Calculated properties

formula  space group  system  method  atomic volume [Å³/atom]  experiment
W2Co6AlCu3  I4mm  -  DFT (PBEsol)  11.6  -
AsGaInSb  #24  -  DFT (r2SCAN)  28.6  -
C15 MgZn₂  #227  -  MS0  16.0  MgZn2 (P63/mmc): volume = 16.23 Å³/atom (diffraction)
NaLiS  P42/mmc  -  DFT (r2SCAN)  19.5  -
L12 Pt₃Ti  -  at p = 12 GPa  DFT (LDA)  13.9  Pt3Ti (Pm-3m) at ambient pressure: volume = 14.80 Å³/atom (diffraction)
Al₂InNP₂  #156  -  rSCAN  18.5  -
V₆Mo intermetallic  #148  -  hybrid DFT (HSE06)  13.3  -
BaZn₂GaSn intermetallic  #42  -  DFT (PBEsol)  23.0  -
BaSrZn intermetallic  #123  -  DFT (PBEsol)  37.8  -
Cs2MoOF5  I4mm  -  DFT (PBEsol)  20.8  -
CInTi₂ MAX phase  -  biaxial ε_∥ = +3.6%, (101̄0) plane  DFT (PBEsol)  15.5  -
sodium indium oxide (Na₅InO₄)  #12  -  DFT (r2SCAN)  15.4  -